DFT results

compound & space group & case & theory & remark & result & experiment \\
\hline
Ta2V2C3 (101) surface & C2/m & - & r²SCAN & - & work function Φ 3.60 eV & - \\
thallium calcium chloride & Pnma & - & HSE06 & - & calculated band-gap energy 5.37 eV & - \\
Ta2SiC (10-12) surface & P63/mmc & - & r²SCAN & - & γ_surf 2.47 J m⁻² & - \\
Ti4MnBi2 & I4/mcm & elements: metals & r²SCAN & - & lowest E_f (antisite pair) 1.74 eV & - \\
AuB26N27 & Cm & - & r2SCAN+rVV10 & - & shear modulus 87 GPa; Young's modulus E 213 GPa & - \\
La3Ru & Pnma & neutral La vacancy & r²SCAN & - & total magnetic moment difference (cell with one vacancy minus perfect cell) 0.47 μ_B & - \\
Ca5Sn2As6 & Pbam & - & r²SCAN & - & net magnetization 0.00 μ_B/atom & - \\
LaTi2N2 & Immm & - & HSE06 & - & calculated band-gap energy 0.00 eV & - \\
NbMo2O8 & C2/m & - & r2SCAN+rVV10 & the magnetic order is undecided & net magnetization 0.04 μ_B/atom & - \\
Sr2Bi2Te5 & P-3m1 & - & r2SCAN+rVV10 & - & volume per atom 36.1 Å³/atom & - \\
hexagonal perovskite Ba5Nb4O15 & - & - & r2SCAN+rVV10 & - & D_calc 6.31 g/cm^3; energy relative to the most stable decomposition products -58 meV per atom; cohesive energy of the solid 6.63 eV atom⁻¹ & - \\
YMoN2 & C2/m & - & r²SCAN & - & net magnetization 0.00 μ_B/atom & - \\
NdTa3O9 & P21/m & - & HSE06 & 4f levels left out & calculated minimum direct energy gap 5.00 eV & - \\
Y5Sb3 & P63/mcm & neutral Y vacancy, Y-rich chemical potentials & PBEsol & - & ΔE_f 1.27 eV & - \\
CaAl2Si2-type BaMg2As2 & P-3m1 & - & HSE06 & - & calculated minimum direct energy gap 2.21 eV; calculated band gap including spin-orbit coupling 1.57 eV & - \\
CsGaS2-mC16 & - & - & r²SCAN & - & volume per atom 31.6 Å³/atom & volume = 30.83 Å³/atom (diffraction) \\
ScNi2Al & Fm-3m & (110) surface, no spin & PBEsol & - & work function Φ 3.96 eV & - \\
ferrous titanate & P-1 & - & r2SCAN+U+rVV10 & - & formation energy -2.60 eV atom⁻¹ & FeTiO3 (R-3): formation enthalpy = -1237 kJ/mol (298 K, Kubaschewski's thermochemical tables) \\
Rb2MgSnTe4 & I-42m & - & r²SCAN & - & net magnetization 0.00 μ_B/atom & - \\
Ba3Nb5O15 & P4/mbm & - & r2SCAN+rVV10 & - & shear modulus 101 GPa; Young's modulus E 254 GPa & - \\
Cu20TaO12(AsO4)7 & P1 & - & r2SCAN+U & - & bulk modulus 90 GPa & - \\
YVO3 & Pnma & (100) surface & r²SCAN & - & γ_surf 1.50 J m⁻² & - \\
ikunolite (Bi4S3) & R-3m & - & r2SCAN+rVV10 & - & formation energy -0.28 eV atom⁻¹ & - \\
Mg2Ga2Se5 & P-3m1 & - & HSE06+D3 & - & calculated band-gap energy 1.53 eV & - \\
HfPdGe & P21/m & (210) surface & r²SCAN & - & γ_surf 1.71 J m⁻² & - \\
Fe8Ga & R-3 & (02-21) surface & r²SCAN & - & γ_surf 2.44 J m⁻² & - \\
BiCu16Al15Se16S16 & C2 & - & r2SCANh & - & calculated band gap including spin-orbit coupling 1.84 eV; D_calc 4.36 g/cm^3; energy relative to the most stable decomposition products 29 meV per atom & - \\
AgZn3GaSe5 & P1 & - & r2SCAN+rVV10 & - & volume per atom 23.3 Å³/atom & - \\
Y2OsC2 (101) surface & Pnma & - & r2SCAN+rVV10 & - & work function Φ 3.36 eV & - \\
CuPSe (100) surface & Pnma & - & PBEsol & - & work function Φ 4.57 eV & - \\
Pt3Bi4Te2 (0001) surface & P31m & - & r2SCAN+D4 & - & γ_surf 0.39 J m⁻² & - \\
Li2NiSiO4 & Pmn21 & (010) surface & r²SCAN & - & E_vac − E_VBM 4.94 eV & - \\